crystal, space group, case, method, remark, result, experiment
NiCdO4, Amm2, -, rev-vdW-DF2, -, cell length a 3.699 Å; cell parameter along the b axis 3.035 Å; c-axis length 11.46 Å; theoretical density 6.069 g cm⁻³; mean nearest-neighbour (NN) spacing 1.960 Å, -
trigonal N₄Sn₃, P31c, -, PBE+D3, -, calculated E_gap 0.61 eV, "N4Sn3 (γ, spinel, Fd-3m): band gap 1.55 eV"
tetragonal ordered Ta₀.₇₅Nb₀.₂₅Ru, I4/mmm, -, MACE-MPA-0 (machine-learned potential), -, Hill-averaged shear modulus G_H 67.24 GPa; Hill Young's modulus E_H 182.4 GPa; elastic tensor component C11 303.0 GPa; elastic tensor component C12 178.6 GPa; elastic tensor component C13 142.9 GPa; elastic tensor component C33 370.6 GPa, -
orthorhombic Al₂GaN₄Y, Pmmm, -, PBE, -, calculated E_gap 1.73 eV, -
tetragonal Cu₃Ru, P4/mmm, +1.5% shear strain between [110] and [001], PBEsol, -, density of states N(E) averaged over approximately E_F ± 0.2 eV 0.797 states/eV per atom; avg. Fermi velocity v_F 4.255 10⁵ m/s; elastic strain energy 0.877 meV atom⁻¹; shear stress τ 1.565 GPa, -
CuAu-ordered In₀.₅Ga₀.₅P, P4̄m2, -, PBEsol, -, "theoretical density 4.532 g cm⁻³; mean nearest-neighbour (NN) spacing 2.415 Å; cell length a 3.987 Å; c-axis length 5.683 Å; ⟨d_NN⟩ (P site, 4-fold coordination) 2.450 Å", -
Zn5S3Se2, R3m, -, Stillinger-Weber (force field), -, atomic volume 21.0 A^3/atom, -
trigonal Al₂C₄Mo₃Ti₃, P3̄m1, -, PBEsol, "doubtful: the average over energy may be far from the value at the Fermi level itself, and can even change the other way", density of states N(E) averaged over approximately E_F ± 0.4 eV 0.441 states/eV per atom, -
Pt4GeSi3, Pm, +1% biaxial strain in the (001) plane, PBE, -, atomic volume 15.9 A^3/atom, -
monoclinic HgMn₁₁O₁₆, C2, -, r2SCAN, -, net magnetization 0.18 μB/atom, -
monoclinic BaHg₂Se₇Si₂, Pc, +2% biaxial strain in the (001) plane, PBEsol, -, atomic volume 29.4 A^3/atom, -
trigonal Al₂CuRh₂, P3m1, -, MACE-MPA-0 (machine-learned potential), -, bulk elastic modulus 143 GPa, -
rhombohedral Hg₂I₆Pb, R3m, -, MACE-MPA-0+D3(BJ) (machine-learned potential), -, E_form -0.69 eV/atom, -
orthorhombic AsMnY, Cmcm, -, PBE, -, atomic volume 19.9 A^3/atom, -
Pb3ZrNb2O9, Pmm2, -, PBE, -, E_form -2.16 eV/atom, -
ordered InSe₀.₅S₀.₅, -, "two-dimensional (2D) nanosheet, +1% biaxial strain in its plane", optB88-vdW, doubtful, electron affinity 4.78 eV, -
orthorhombic ordered Hg₀.₂Zn₀.₈Se₀.₈Te₀.₂, Imm2, -, PBEsol+D3, -, atomic volume 24.5 A^3/atom, -
cubic LaMoO₆RbSr, F4̄3m, -, PBEsol, doubtful, harmonic mean of the directional hole effective masses 2.002 m0, -
Li16TaNbP8O, R3, +0.5% biaxial strain in the (0001) plane, HSE06@PBE, -, calculated minimum direct band gap 2.600 eV, -
3C-CSi, F4̄3m, -1.2% uniaxial strain along [001], EDIP (force field), -, elastic strain energy 1.525 meV atom⁻¹; uniaxial tensile stress (negative in compression) -3.916 GPa, -
orthorhombic O₆Pb₂TaY, Amm2, +1.5% uniaxial strain along [010], PBE, -, cell length a 8.098 Å; cell parameter along the b axis 6.293 Å; c-axis length 6.410 Å; theoretical density 7.931 g cm⁻³; mean nearest-neighbour (NN) spacing 2.067 Å; minimum first-shell coordination distance d_min of Y 2.188 Å, -
zinc-blende InSb, -, +1% uniaxial strain along [001], PBE+D3(BJ), -, atomic volume 35.1 A^3/atom, unstrained InSb (F-43m): volume 34.12 Å³/atom (diffraction)
monoclinic Al₃AsPSb, Cm, -, PBE+D3(BJ), -, calculated minimum direct band gap 0.846 eV, -
orthorhombic GeNi, Pnma, -1% uniaxial strain along [010], PBE, -, density of states N(E) averaged over approximately E_F ± 0.2 eV 0.300 states/eV per atom; elastic strain energy 0.463 meV atom⁻¹; uniaxial tensile stress (negative in compression) -0.937 GPa, -